| Crystal | Space group | System | Theory | Remark | Result | lab value |
|---|---|---|---|---|---|---|
| Zr2Sn2S7Se | P3m1, #156 | at 2 GPa | HSE06@PBE | - | calculated Eg 1.22 eV | - |
| MgSiN2 | R3m | +1.5% biaxial strain in the (0001) plane | SCAN | - | calculated Eg 1.92 eV | unstrained MgSiN2 (Pna21): band gap 5.6 eV (X-ray emission and absorption) |
| HfSSe | C2/m, #12 | at 4.5 GPa | HSE06 | doubtful: the step to a band edge, which was taken from another method's bands, may not hold here | calculated Eg 0.46 eV | - |
| 3C-silicon carbide | - | +3% biaxial strain in the (110) plane, other dimensions held | GFN1-xTB (tight binding) | - | calculated minimum direct energy gap 3.595 eV | unstrained SiC (3C, F-43m): smallest direct gap 6.0 eV (298 K) |
| V3Zn | Pmm2, #25 | - | PBEsol | doubtful | ⟨vF⟩ 2.388 10⁵ m/s | - |
| NaGaSeTe | R3m, #160 | - | PBEsol | - | calculated Eg 0.00 eV | - |
| Ta2WReS8 | Pmm2, #25 | - | PBE+D3(BJ) | - | distance from tantalum to the furthest atom in its first coordination sphere 2.452 angstrom | - |
| Ru2HgSi | P4/mmm, #123 | - | LAK | - | electronic DOS in a window of about ±0.2 eV centered on the Fermi energy 0.953 states/eV per atom; ⟨vF⟩ 3.437 10⁵ m/s | - |
| cubic CsSnBr3 | Pm-3m | -0.5% biaxial strain in the (110) plane | PBEsol | - | cell volume per atom 38.4 Å³ per atom | - |
| beta-brass (CuZn) | Pm-3m | at 5 GPa | PBE | - | cell volume per atom 12.5 Å³ per atom | CuZn (Pm-3m) at ambient pressure: volume 12.77 Å³/atom (diffraction) |
| AlB2N2P | Cm | - | PBE+D3(BJ) | - | lowest q = 0 optical phonon frequency ν_opt (minus sign if imaginary) 176.9 cm^-1; average ε∞ 5.905; n∞ (orientational average) 2.430 | - |
| germanium dioxide | Fm-3m, #225 | - | LDA | - | electronic DOS in a window of about ±0.2 eV centered on the Fermi energy 0.099 states/eV per atom | - |